BaCu9Ge4 in I4/mcm | r²SCAN | atomic volume 14.7 Å3/atom; vs experiment: volume 14.91 Å³/atom (diffraction)